[rigid-ion Morse (force field)] ZrSnO₄ (space group Cmmm, orthorhombic), ε_biax = -3% in the (010) plane (remark: without LO-TO splitting): ω_max(Γ) = 980 cm-1
[MACE-MPA-0 (machine-learned potential)] M'-type YTaO₄, ε_biax = -2.25% in the (001) plane: cell volume per atom = 12.4 Å3/atom; vs lab value: unstrained YTaO4 (P2/c): volume = 12.22 Å³/atom (diffraction)
[CHGNet 0.3.0 (machine-learned potential)] IrCoCu4Al6 (space group P2/m): cell volume per atom = 13.9 Å3/atom
[r2SCAN+D3(BJ)-ATM] In₂SbP (space group P-4m2, tetragonal) (remark: without LO-TO splitting): ω_max(Γ) = 284 cm-1
[DFT (PBEsol)] Fe₅Co₃Ni₂ (space group Cmmm, orthorhombic), ε_biax = +2% in the (001) plane: total magnetic moment per atom = 1.87 μ_B/atom
[PBE+D3(BJ)] MoSeS (space group P-3m1), +2.4% biaxial strain in the (0001) plane: strain component in the direction normal to (0001) = -0.870 %
[PET-OMAD-S (machine-learned potential)] WMoSe4, sheet: average in-plane Young's modulus of the sheet = 109.0 N/m
[PBE+D3(BJ)] monoclinic Ga₂Se₃: calculated min. direct gap = 0.997 eV; vs lab value: band gap = 1.98 eV (β, 300 K, electrical)
[DFT (PBEsol)] Sr₂FeNbO₆ (space group P4/mmm, tetragonal) (remark: doubtful): cell volume per atom = 12.2 Å3/atom
[LDA (VWN)] B2 MgAg (space group Pm-3m, cubic): D(E) averaged from about 0.2 eV below to about 0.2 eV above E_F = 0.287 states/eV per atom, average Fermi velocity = 12.64 10⁵ m/s, free-carrier plasma energy averaged over all directions = 8.417 eV, direction-averaged ρλ = 9.284 10⁻¹⁶ Ω m²
[DFT (PBE)] AgCu₂Al (space group R3m, rhombohedral): D(E) averaged from about 0.2 eV below to about 0.2 eV above E_F = 0.274 states/eV per atom, average Fermi velocity = 8.584 10⁵ m/s
[Tersoff (force field)] SiO₂ (space group Ima2, orthorhombic), biaxially strained by +1.5% in the (001) plane, cell otherwise fixed: E_strain = 4.155 meV atom⁻¹, mean in-plane stress (negative in compression) = 2.322 GPa
[DFT (PBEsol)] PbSe, sheet, +4.8% biaxial strain in its plane: lowest optical phonon frequency at Γ (imaginary shown as negative) = -47.06 cm-1
[DFT (PBEsol)] InZnSiN₃ (space group Cc, monoclinic), ε_biax = +2.4% in the (001) plane: electron effective mass m* = 0.21 m0
[DFT (PBE)] MgZnO2 (space group P3m1), +2.4% biaxial strain in the (0001) plane: a = 3.376 Å, c = 10.14 Å, theoretical density = 4.038 g/cm³, average nearest-neighbor distance = 2.014 Å, shortest Zn–X distance (X in the first shell) = 2.018 Å, longest Zn bond length in the first coordination shell = 2.034 Å
[DFT (r2SCAN)] SnBrI, sheet: calculated band-gap energy = 2.52 eV
[DFT (PBE)] BiInTe3, sheet: calculated band-gap energy = 0.57 eV
[PET-OMat-S (machine-learned potential)] α-MoB₂ (space group P6/mmm, hexagonal): second-order elastic constant C44 = 144.1 GPa, ν_H = 0.267, longitudinal sound velocity v_l (polycrystalline) = 8.115 km/s, polycrystalline shear wave velocity = 4.577 km/s, elastic Debye temperature θ_D = 734.3 K; vs lab value: MoB2 (phase not stated): Debye temperature = 534 K (calorimetric, low-temperature heat capacity)
[DFT-LDA] Ga₄AlP₂As₃ (space group R3m, rhombohedral): cell volume per atom = 21.2 Å3/atom
[vdW-DF-cx] Ag₂PbO₂ (space group C2/c, monoclinic), ε_biax = -1.5% in the (001) plane (remark: doubtful: it relaxed to a cell whose proportions differ from the given one's by over 8%): calculated min. direct gap = 1.130 eV
[DFT (PBEsol)] SnSi₄C₅ (space group Imm2, orthorhombic): longest Sn bond length in the first coordination shell = 2.151 Å
[DFT (PBEsol)] ZrTiSi₂ (space group Pmn2₁, orthorhombic), -1% strain applied along the [001] axis: longest Zr bond length in the first coordination shell = 2.913 Å, mean transverse normal strain = 0.228 %
[DFT (r2SCAN)] NbW₂CN₂ (space group P-6m2, hexagonal): D(E) averaged from about 0.2 eV below to about 0.2 eV above E_F = 0.280 states/eV per atom
[DFT (PBEsol)] WSb₂ (space group Pnnm, orthorhombic): heat of formation = 0.36 eV per atom